Calculated properties

Task: estimate the DFT (PBE) result for tetragonal Fe2B.
Answer: energy of formation -0.31 eV per atom
In experiments on it, the formation enthalpy is -71.13 kJ/mol (298 K).

Task: estimate the r2SCAN+rVV10 result for InBiSe3 (Cmc21).
Answer: energy of formation -0.54 eV per atom

Q: What does r2SCAN meta-GGA give for RaNa2SiO4 (P21)?
A: The energy of formation is -2.62 eV per atom.

Task: estimate the r2SCAN+U result for MnNaSbO4 (P4/nmm).
Answer: energy of formation -1.77 eV per atom

Q: What does DFT (PBE) give for Pt3La4Si2Te2 (Imm2)?
A: The energy of formation is -1.26 eV per atom.

Q: What does r2SCAN meta-GGA give for PtMg (P4/mmm) (non-spin-polarized)?
A: The energy of formation is -0.91 eV per atom.
When PtMg (P213) is measured, the formation enthalpy is -0.816 eV per atom (give or take 0.022, at 298 K, by solution calorimetry).

Q: What does r2SCAN meta-GGA give for Rh2Rb9O9 (C2/m)?
A: The energy of formation is -1.21 eV per atom.

Q: What does DFT (PBE) give for KCaF3 (Pnma)?
A: The energy of formation is -3.45 eV per atom.

Task: estimate the r2SCAN+rVV10 result for TlAgHgTeSe (Pnma).
Answer: energy of formation -0.21 eV per atom

Task: estimate the PBE+U result for ReMn2MgO6 (R3).
Answer: energy of formation -2.18 eV per atom

Q: What does DFT (PBE) give for Pb4O3Br2 (P42/mcm)?
A: The energy of formation is -1.05 eV per atom.

Task: estimate the r2SCAN meta-GGA result for Zr2UO6 (P42/nmc).
Answer: energy of formation -3.63 eV per atom

Q: What does r2SCAN+U give for Mn24Na5O48 (P4/m)?
A: The energy of formation is -1.92 eV per atom.

Task: estimate the optB86b-vdW result for BCl3 (P63/m).
Answer: energy of formation -1.12 eV per atom

Task: estimate the DFT (PBE) result for Mo2Rb3Cl9 (R3m).
Answer: energy of formation -1.45 eV per atom

Q: What does r2SCAN+D4 give for H3PO2Cl (P1)?
A: The energy of formation is -1.04 eV per atom.